C14H12F12I2N2 (P-1): calculated and measured properties

Volume
- calculated, PET-MAD-S 1.6+D3(BJ) (machine-learned potential): 11.84 Å³/atom
- calculated, HSE06+D3(BJ): 12.17 Å³/atom
- calculated, r2SCAN+D3(BJ): 11.76 Å³/atom
- calculated, LDA: 10.44 Å³/atom
- calculated, r2SCAN+rVV10: 11.41 Å³/atom
- calculated, rVV10: 11.54 Å³/atom
- measured: 12.08 Å³/atom (90 K, diffraction)